DFT results

At the HSE06 level, Fe substituting for Mn in KMnCl3 [P-1] (1 in 6) (remark: doubtful) shows a calculated largest E_g near the Fermi energy of 3.985 eV.
According to HSE06, a neutral Ga vacancy defect in GaAl₂Sb₃ [P2, #3] (supercell of 24 atoms) has a calculated largest E_g near the Fermi energy of 0.764 eV and a calculated occupied-unoccupied gap of 0.000 eV.
At the r2SCAN level, Cl substituting for Se (site 2 of 7) in GeGa4Se7 [Pc] (1 in 28) shows a calculated largest E_g near the Fermi energy of 1.802 eV and a calculated occupied-unoccupied gap of 0.000 eV.
According to r2SCAN, substitutional Ir on the Hg site in cinnabar (HgS) (1-in-12 replacement) has a calculated largest E_g near the Fermi energy of 0.700 eV and a calculated occupied-unoccupied gap of 0.700 eV. Measurements on undoped HgS (α (cinnabar, hexagonal), P3121) find a band gap of 2.0 eV.
At the revTPSS level, substitutional Pb on the In site in ordered In₀.₂₅Ga₀.₅Al₀.₂₅As [P4̄2m, #111] (1-in-4 replacement) shows a calculated largest E_g near the Fermi energy of 0.438 eV and a calculated occupied-unoccupied gap of 0.000 eV.
At the SCAN+rVV10 level, substitutional Te on the Se site in PbSe₂ [Pa3̄, #205] (1-in-16 replacement) shows a calculated largest E_g near the Fermi energy of 0.598 eV and a calculated occupied-unoccupied gap of 0.598 eV.
At the r2SCAN level, a neutral Al vacancy defect in ordered In₀.₇₅Al₀.₂₅N [Pmm2, #25] (supercell of 32 atoms) shows a calculated largest E_g near the Fermi energy of 0.261 eV and a calculated occupied-unoccupied gap of 0.261 eV.
At the RS-DDH level, substitutional H on the O site (site 1 of 4) in La₃ScO₆ [Cmc2₁, #36] (1-in-24 replacement) (remark: doubtful: the cells may differ in a second way, such as a distortion that only some of them made, so their differences needn't come from the stated change) shows a calculated largest E_g near the Fermi energy of 4.408 eV and a calculated occupied-unoccupied gap of 1.278 eV.
According to LDA, ordered W₀.₂₅Mo₀.₇₅S₀.₂₅Se₁.₇₅ [Pm, #6] has a calculated largest E_g near the Fermi energy of 0.838 eV and a calculated occupied-unoccupied gap of 0.838 eV.
According to HSEsol, YScInN₃ [Imm2, #44] has a calculated largest E_g near the Fermi energy of 2.199 eV and a calculated occupied-unoccupied gap of 2.199 eV.
At the DD-RSH-CAM level, substitutional Sr on the K site (site 2 of 2) in K₂PbHgCl₆ [R3, #146] (1-in-6 replacement) (remark: doubtful) shows a calculated largest E_g near the Fermi energy of 2.017 eV.
At the HSE06 level, substitutional Se on the S site (next to 4 Cd) in ordered Cd₀.₈Zn₀.₂S₀.₈Te₀.₂ [I4̄m2, #119] (1-in-12 replacement) shows a calculated largest E_g near the Fermi energy of 1.290 eV and a calculated occupied-unoccupied gap of 1.290 eV.
At the HSE06 level, substitutional Br on the S site (site 7 of 12) in GeS₂ [Pc, #7] (1-in-24 replacement) (remark: doubtful: a missing or small moment may come from starting with too little spin, or none) shows a calculated largest E_g near the Fermi energy of 1.697 eV, a calculated occupied-unoccupied gap of 0.000 eV, a M_tot per cell of 0.000 μB and a maximum local spin moment of 0.000 μB. Measurements on undoped GeS2 (phase not stated) find a band gap of 3.4 eV.
According to HSE06, a neutral N vacancy defect (site 1 of 8) in ordered In₀.₂₅Ga₀.₃₇₅Al₀.₃₇₅N [Cm, #8] (supercell of 32 atoms) (remark: doubtful: a missing or small moment may come from starting with too little spin, or none) has a calculated largest E_g near the Fermi energy of 1.904 eV and a calculated occupied-unoccupied gap of 0.000 eV.
At the HSE06 level, Ruddlesden–Popper NaLaTiO₄ shows a calculated largest E_g near the Fermi energy of 4.254 eV and a calculated occupied-unoccupied gap of 4.254 eV.
At the HSE06 level, a neutral P vacancy defect in Ac₂PH₂Br [P3̄m1, #164] (supercell of 24 atoms) shows a calculated largest E_g near the Fermi energy of 1.180 eV and a calculated occupied-unoccupied gap of 0.000 eV.
According to r2SCAN-L, a neutral S vacancy defect (site 1 of 3) in ordered SnS₁.₂Se₀.₈ [P3̄m1, #164] (supercell of 45 atoms) has a calculated largest E_g near the Fermi energy of 0.809 eV and a calculated occupied-unoccupied gap of 0.809 eV. Measurements on undoped SnS1.2Se0.8 (alloy, P-3m1) find a band gap of 1.71 eV (300 K, piezoreflectance).
According to HSE06, a neutral Ca vacancy defect in Cs₂CaSe₂ [C2/c, #15] (supercell of 30 atoms) has a calculated largest E_g near the Fermi energy of 3.071 eV, a calculated occupied-unoccupied gap of 0.035 eV and a maximum local spin moment of 0.367 μB.
At the HSE06 level, Ga₆AlBAs₈ [Pm, #6] shows a calculated largest E_g near the Fermi energy of 0.995 eV and a calculated occupied-unoccupied gap of 0.995 eV.
According to HSE06, substitutional P on the O site (1-fold site) in Ag₃AsO₄ [R3c, #161] (1-in-16 replacement) (remark: doubtful: a missing or small moment may come from starting with too little spin, or none) has a calculated largest E_g near the Fermi energy of 1.239 eV and a calculated occupied-unoccupied gap of 0.000 eV. As measured, undoped Ag3AsO4 (P-43n) has a band gap of 1.6 eV (powder).
According to DD-r2SCANH, Cd₅HgS₃Se₃ [P3m1, #156] has a calculated largest E_g near the Fermi energy of 1.362 eV and a calculated occupied-unoccupied gap of 1.362 eV.
According to PBEsol+SOC, KTaO₃ [Pm3̄m, #221] has a calculated largest E_g near the Fermi energy of 1.906 eV and a calculated occupied-unoccupied gap of 1.906 eV. In experiments on it, the band gap is 3.6 eV (n-type).
At the HSE06 level, neutral interstitial Se in Sr₃SeF₃ [R3̄, #148] (supercell of 28 atoms) shows a calculated largest E_g near the Fermi energy of 2.116 eV and a calculated occupied-unoccupied gap of 1.286 eV.
According to HSEsol, Mg₂Cr₃GaS₈ [R3̄m, #166] (remark: not the ground state) has a calculated largest E_g near the Fermi energy of 1.823 eV, a calculated occupied-unoccupied gap of 1.823 eV and a maximum local spin moment of 2.992 μB.